Computed values

Q: What does r2SCAN give for orthorhombic zinc silicon nitride ((001) biaxial strain, ε = +1%)?
A: The unit-cell parameter a is 5.289 Å, the cell length b is 6.320 Å, the c is 5.003 Å, the ρ is 4.824 g/cm^3, the avg. NN distance r$_{NN}$ is 1.822 Å and the smallest first-neighbour distance of silicon is 1.741 Å.
Experiment gives ZnSiN2 (Pna21) a = 5.246, b = 6.28, c = 5.022 Å (powder XRD, on the paper's own axes).

Task: estimate the PBE result for Mo$_2$TaC$_3$ [P$\bar{6}$m2] (-0.8% axial strain in the [0001] direction).
Answer: unit-cell parameter a 2.965 Å, c 16.95 Å, ρ 10.52 g/cm^3, avg. NN distance r$_{NN}$ 2.201 Å, smallest first-neighbour distance of tantalum 2.234 Å and maximum distance from Ta to its first-shell neighbors 2.280 Å

Task: estimate the PBEsol result for Fe$_2$VTi [P4/mmm].
Answer: unit-cell parameter a 2.865 Å, c 5.791 Å, ρ 7.356 g/cm^3, avg. NN distance r$_{NN}$ 2.473 Å, smallest first-neighbour distance of titanium 2.524 Å and maximum distance from Ti to its first-shell neighbors 2.524 Å

Task: estimate the PBE result for ordered In$_{0.5}$Ga$_{0.25}$Al$_{0.25}$N [Pm].
Answer: unit-cell parameter a 5.470 Å, cell length b 3.350 Å, c 5.867 Å, ρ 5.905 g/cm^3, avg. NN distance r$_{NN}$ 1.991 Å and β (conventional cell) 90.08 deg

Q: What does LDA give for scandium nitride [P6$_3$/mmc]?
A: The unit-cell parameter a is 3.660 Å, the c is 4.415 Å, the ρ is 3.824 g/cm^3, the avg. NN distance r$_{NN}$ is 2.113 Å, the smallest first-neighbour distance of scandium is 2.113 Å and the maximum distance from Sc to its first-shell neighbors is 2.207 Å.
Experimentally, ScN (cubic, Fm-3m) has a density of 4.21 g/cm³ (theoretical density).

Task: estimate the PBE result for Co$_3$IrSi$_4$ [R3].
Answer: unit-cell parameter a 6.403 Å, c 7.861 Å, ρ 8.590 g/cm^3, avg. NN distance r$_{NN}$ 2.345 Å, smallest first-neighbour distance of cobalt 2.319 Å and maximum distance from Co to its first-shell neighbors 2.815 Å

Task: estimate the r2SCAN result for ScB2As3 [Cmc21] (at 16 GPa).
Answer: unit-cell parameter a 3.253 Å, cell length b 20.51 Å, c 5.306 Å, ρ 5.465 g/cm^3, avg. NN distance r$_{NN}$ 2.094 Å and average distance from the Sc site to its 4 nearest neighbors 2.607 Å

Task: estimate the PBE result for RhCoLi$_2$O$_4$ [C2/m] ((100) biaxial strain, ε = -1%).
Answer: unit-cell parameter a 9.600 Å, cell length b 2.915 Å, c 5.115 Å, ρ 5.647 g/cm^3, avg. NN distance r$_{NN}$ 1.991 Å and smallest first-neighbour distance of lithium 2.083 Å

Q: What does LDA give for 2H-CuGaO2 [P63/mmc]?
A: The unit-cell parameter a is 2.942 Å, the c is 11.32 Å, the ρ is 6.467 g/cm^3, the avg. NN distance r$_{NN}$ is 1.862 Å, the smallest first-neighbour distance of gallium is 1.974 Å and the maximum distance from Ga to its first-shell neighbors is 1.974 Å.
When CuGaO2 (R-3m) is measured, the density is 6.034 g/cm³ (X-ray).

Task: estimate the PBE+D3(BJ) result for AlB$_3$N$_4$ [Imm2].
Answer: unit-cell parameter a 2.640 Å, c 4.709 Å, ρ 2.432 g/cm^3 and avg. NN distance r$_{NN}$ 1.500 Å

Task: estimate the PBE+U result for CoCaLiF$_6$ [Cc].
Answer: unit-cell parameter a 5.182 Å, cell length b 8.876 Å, c 9.892 Å and β (conventional cell) 90.20 deg

Q: What does r2SCAN give for ThOs2B2 [Fddd] (+1.5% biaxial strain in the (010) plane)?
A: The unit-cell parameter a is 6.693 Å, the cell length b is 8.976 Å, the c is 10.29 Å, the ρ is 13.63 g/cm^3, the avg. NN distance r$_{NN}$ is 2.265 Å and the smallest first-neighbour distance of boron is 2.120 Å.

Task: estimate the PBE+D3(BJ) result for alpha-tin monoxide [P4/nmm] ((001) biaxial strain, ε = +1.2%).
Answer: unit-cell parameter a 3.883 Å, c 4.720 Å, ρ 6.287 g/cm^3, avg. NN distance r$_{NN}$ 2.253 Å, smallest first-neighbour distance of oxygen 2.253 Å and maximum distance from O to its first-shell neighbors 2.253 Å
In the lab, unstrained SnO (litharge type (B10), P4/nmm) shows a = 3.796 Å. In the lab, unstrained SnO (tP4, P4/nmm) shows a density of 6.45 g/cm³.

Task: estimate the PBE result for alpha-gallium arsenate [P3$_1$21] ((0001) biaxial strain, ε = +1%).
Answer: unit-cell parameter a 5.166 Å, c 11.60 Å, ρ 3.879 g/cm^3, avg. NN distance r$_{NN}$ 1.740 Å, smallest first-neighbour distance of oxygen 1.716 Å and maximum distance from O to its first-shell neighbors 1.861 Å
Measurements on unstrained GaAsO4 (hexagonal, P3121) find a density of 4.2 g/cm³. Measurements on unstrained GaAsO4 (α-quartz structure, P3121) find a = 4.986, c = 11.375 Å (173 K, diffraction).

Task: estimate the PBE result for VNI [Cmmm] (at p = 6 GPa).
Answer: unit-cell parameter a 6.403 Å, cell length b 9.858 Å, c 3.108 Å, ρ 6.494 g/cm^3, avg. NN distance r$_{NN}$ 2.185 Å and average distance from the I site to its 3 nearest neighbors 2.703 Å

Q: What does PBE give for CoB$_2$Si$_{12}$ [Imma]?
A: The unit-cell parameter a is 7.093 Å, the cell length b is 11.41 Å and the c is 11.17 Å.

Q: What does PBE give for CoRh$_4$Fe$_5$ [P4/m]?
A: The unit-cell parameter a is 6.644 Å, the c is 2.989 Å, the ρ is 9.438 g/cm^3 and the avg. NN distance r$_{NN}$ is 2.543 Å.

Q: What does PBE give for NiAl5 [C2/m] (-4.5% uniaxial strain along [100])?
A: The unit-cell parameter a is 13.49 Å, the cell length b is 2.926 Å, the c is 4.785 Å, the ρ is 3.607 g/cm^3, the avg. NN distance r$_{NN}$ is 2.615 Å and the smallest first-neighbour distance of aluminum is 2.578 Å.

Task: estimate the PBEsol result for YNaGe$_2$O$_6$ [P4/mmm] (at p = 4 GPa).
Answer: unit-cell parameter a 3.690 Å, c 7.475 Å, ρ 5.760 g/cm^3 and avg. NN distance r$_{NN}$ 1.991 Å

Task: estimate the r2SCAN result for Ag3In3Bi2 [Pm] (-2% biaxial strain in the (001) plane).
Answer: unit-cell parameter a 5.553 Å, cell length b 4.462 Å, c 8.180 Å, ρ 9.130 g/cm^3, avg. NN distance r$_{NN}$ 2.908 Å and smallest first-neighbour distance of silver 2.824 Å

Task: estimate the PBEsol result for Al$_3$In$_2$ScN$_6$ [P3m1].
Answer: unit-cell parameter a 3.290 Å, c 16.30 Å, ρ 4.777 g/cm^3 and avg. NN distance r$_{NN}$ 1.972 Å

Q: What does PBEsol give for Ga$_2$Rh$_3$La [P6/mmm] ((0001) biaxial strain, ε = +2%)?
A: The unit-cell parameter a is 5.684 Å, the c is 3.749 Å, the ρ is 9.294 g/cm^3, the avg. NN distance r$_{NN}$ is 2.623 Å, the smallest first-neighbour distance of gallium is 2.491 Å and the maximum distance from Ga to its first-shell neighbors is 2.491 Å.

Task: estimate the PBEsol result for RuCo2NiSi8 [P2/m].
Answer: unit-cell parameter a 6.647 Å, cell length b 3.801 Å, c 6.648 Å, ρ 5.286 g/cm^3, avg. NN distance r$_{NN}$ 2.306 Å and β (conventional cell) 110.0 deg

Q: What does PBE give for α-silicon nitride ((0001) biaxial strain, ε = -2%)?
A: The unit-cell parameter a is 7.657 Å, the c is 5.725 Å, the ρ is 3.206 g/cm^3, the avg. NN distance r$_{NN}$ is 1.725 Å, the smallest first-neighbour distance of nitrogen is 1.718 Å and the maximum distance from N to its first-shell neighbors is 1.752 Å.
When unstrained Si3N4 (α, P31c) is measured, a = 7.818, c = 5.591 Å (single crystal, X-ray diffraction) and the density is 3.184 g/cm³ (theoretical density from lattice constants).